Calculated properties

We ran r2SCAN+rVV10 on Cs3Ag2Hg7 (I4/mmm) and found that its average volume per atom is 36.4 Å³ per atom. We ran HSE06 on La2O2Te (I4/mmm) and found that its net magnetization is 0.00 Bohr magnetons per atom. When Ba3SiO (#62) is calculated with r2SCAN+rVV10, the average volume per atom is 30.4 Å³ per atom. When ScAgSn (Ima2) is measured, the volume is 20.96 Å³/atom (293 K, diffraction). We ran r2SCAN+rVV10 on ScAgSn (#46) and found that its average volume per atom is 21.0 Å³ per atom. When Li3CuO3 (P42/mnm) is calculated with r2SCAN+rVV10, the formation energy is -1.65 eV per atom. When Cu8Hg3IrSi4Te8Se8 (#5) is calculated with r2SCAN+rVV10, the D_calc is 6.55 g/cm3, the ΔE vs. competing phases is 119 meV/atom, the atomisation energy per atom is 3.41 eV per atom and the total density of states (TDOS) at E_F is 0.13 per eV per atom. As measured, Cu5Zn8 (I-43m) has a Young's modulus of 186.8 GPa (polycrystal, film, nanoindentation). When gamma-Cu5Zn8 is calculated with r2SCAN, the G-modulus is 71 GPa and the Young's modulus of elasticity is 179 GPa. When Cd2TeSe (#115) is calculated with r2SCAN, the formation energy is -0.65 eV per atom. We ran r2SCAN on LiCuGa2Se4 (#82) and found that its average volume per atom is 22.4 Å³ per atom. We ran r2SCAN+rVV10 on Zr2Se2S (#12) and found that its formation energy is -1.69 eV per atom. We ran r2SCAN on a SrPdAl6(102) slab (#123) and found that its vacuum work function is 4.17 eV. When LiYS2 (#166) is calculated with r2SCAN+rVV10, the G-modulus is 33 GPa and the Young's modulus of elasticity is 83 GPa. When an Ag2HgGeSe3S(11-2) slab (#8) is calculated with r2SCAN+rVV10 (remark: a learned potential puts a cut that couldn't be used 0.07 J/m² lower), the electron affinity at the semilocal level is 5.21 eV and the E_vac − E_VBM (semilocal DFT) is 5.49 eV. When a neutral O vacancy defect in foordite (SnNb2O6) is calculated with r2SCAN, the change in total cell magnetization due to one vacancy is 0.00 μ_B. In the lab, VAs (Pnma) shows a density of 6.28 g/cm³. We ran r2SCAN on VAs (#194) (no spin) and found that its D_calc is 6.92 g/cm3, its atomisation energy per atom is 4.30 eV per atom and its total density of states (TDOS) at E_F is 0.713 per eV per atom. When Sb6O8Se (R-3) is calculated with HSE06, the net magnetization is 0.00 Bohr magnetons per atom. When Fe3Ni13 (P4/mmm) is calculated with r2SCAN, the calculated E_g is 0.00 eV. In experiments on ScB2 (P6/mmm), the formation enthalpy is -63.3 kcal/mol (298 K). When AlB2-type ScB2 (#191) is calculated with r2SCAN, the formation energy is -0.90 eV per atom. When a Sc3CuGe3(113) slab (#12) is calculated with r2SCAN+rVV10, the vacuum work function is 4.24 eV. We ran r2SCAN+rVV10 on Ca4TiSn3Si4O20 (#2) and found that its G-modulus is 60 GPa and its Young's modulus of elasticity is 157 GPa. As measured, Al5C3N (P63mc) has a volume of 11.22 Å³/atom (diffraction). We ran r2SCAN on Al5C3N (#186) and found that its average volume per atom is 11.3 Å³ per atom. When ZnMn2Se4 (#227) is calculated with r2SCANh, the calculated E_g is 0.00 eV. We ran the study of adsorption in HSE06+D4 (starting from r2SCAN's structures) on an orthorhombic Y2W3O12(100) slab and found that its HSE06-D4 adsorption energy of OH is 2.10 eV. We ran r2SCAN on a neutral O vacancy defect in Mg5Al7O16 (#10) (O-rich) and found that its ΔE_f is 0.33 eV. When a CaCu3Al2(11-20) slab (#191) is calculated with r2SCAN, the surface energy per unit area is 1.29 J/m^2. When Rb2MgWO2(AsO4)2 (#1) is calculated with r2SCAN, the formation energy is -2.06 eV per atom. When Zn5SeS4 (#160) is calculated with r2SCAN+rVV10, the D_calc is 4.45 g/cm3, the ΔE vs. competing phases is 8 meV/atom and the atomisation energy per atom is 3.28 eV per atom. We ran r2SCAN on a TlMo3Se3(10-10) slab (#176) and found that its vacuum work function is 3.80 eV. When La3Al2Sn2 (#71) is calculated with r2SCAN, the B_0 is 60 GPa. When wolframite-type GaTaO4 is calculated with HSE06, the formation energy is -2.53 eV per atom. When AgZn2AlSe4 (#82) is calculated with G0W0 with spin-orbit coupling, the calculated E_g is 2.26 eV. When NiPdSi2 (#11) is calculated with PBEsol, the G-modulus is 71 GPa and the Young's modulus of elasticity is 188 GPa.